Sb2SeTe2, atomically thin sheet by PBE+D3(BJ) -> calculated largest energy gap near the Fermi level 0.865 eV, calculated highest occupied to lowest unoccupied eigenvalue gap 0.865 eV
Ge5SiN8 (space group R-3m), neutral N vacancy (next to 4 Ge), 28-atom cell by DFT (PBE) -> calculated largest energy gap near the Fermi level 0.723 eV, calculated highest occupied to lowest unoccupied eigenvalue gap 0.000 eV
HfSnO4 (space group P21/m) by HSE06@PBE -> calculated largest energy gap near the Fermi level 4.518 eV, calculated highest occupied to lowest unoccupied eigenvalue gap 4.518 eV
willemite-II Si3N4 (space group I-43d) by HSE06@PBE -> calculated largest energy gap near the Fermi level 5.556 eV, calculated highest occupied to lowest unoccupied eigenvalue gap 5.556 eV; vs expt.: Si3N4 (amorphous): band gap = 5.0 eV (approximate value)
ordered SnS1.5Se0.5 (space group P3m1) by PBE+D3(BJ) -> calculated largest energy gap near the Fermi level 0.285 eV, calculated highest occupied to lowest unoccupied eigenvalue gap 0.285 eV
rhombohedral chromium trichloride (space group R-3) by DFT-LDA -> calculated largest energy gap near the Fermi level 1.556 eV, calculated highest occupied to lowest unoccupied eigenvalue gap 1.556 eV; vs expt.: optical gap = 1.76 eV (single crystal, low-temperature absorbance)
InGa3Al2N6 (space group Cm), Mn_Al center (site 1 of 2), doped with 16.7% manganese by HSE06 hybrid DFT (remark: doubtful) -> calculated largest energy gap near the Fermi level 1.592 eV
Cu6As2P3Br3 (space group R3) by HSE06 hybrid DFT -> calculated largest energy gap near the Fermi level 1.177 eV, calculated highest occupied to lowest unoccupied eigenvalue gap 1.177 eV
In2Ga6Se5S3 (space group P3m1), neutral Se vacancy (site 5 of 5), 48-atom cell by PBE+D3(BJ) -> calculated largest energy gap near the Fermi level 0.493 eV, calculated highest occupied to lowest unoccupied eigenvalue gap 0.493 eV
In3PAs2 (space group I-4m2), biaxially strained by -1.5% in the (001) plane by r2SCAN meta-GGA -> calculated largest energy gap near the Fermi level 0.476 eV, calculated highest occupied to lowest unoccupied eigenvalue gap 0.476 eV; vs expt.: unstrained In3PAs2 (alloy, F-43m): band gap = 0.7 eV (0 K, transmission edge and photoluminescence)
GeBi2Sb2Te7 (space group P3m1), Sb_Bi^{0} center (site 2 of 2), 36-atom host supercell by HSE06@PBE -> calculated largest energy gap near the Fermi level 0.441 eV, calculated highest occupied to lowest unoccupied eigenvalue gap 0.441 eV
BiSbSe2Te, atomically thin sheet by r2SCAN+D3(BJ)-ATM -> calculated largest energy gap near the Fermi level 1.104 eV, calculated highest occupied to lowest unoccupied eigenvalue gap 1.104 eV
half-Heusler HfCoBi, Ru_Co center, sublattice concentration 1/8 by DFT (PBEsol) -> calculated largest energy gap near the Fermi level 0.718 eV, calculated highest occupied to lowest unoccupied eigenvalue gap 0.000 eV
TiPtSi (space group F-43m), Mn substituting for Ti, 12.5% Mn by r2SCAN meta-GGA -> calculated largest energy gap near the Fermi level 0.470 eV, calculated highest occupied to lowest unoccupied eigenvalue gap 0.000 eV
ordered GaSe0.5S0.5, atomically thin sheet by HSE06 hybrid DFT -> calculated largest energy gap near the Fermi level 2.562 eV, calculated highest occupied to lowest unoccupied eigenvalue gap 2.562 eV
ordered Ge1.5Si1.5N4 (space group P-6) by B3LYP -> calculated largest energy gap near the Fermi level 5.067 eV, calculated highest occupied to lowest unoccupied eigenvalue gap 5.067 eV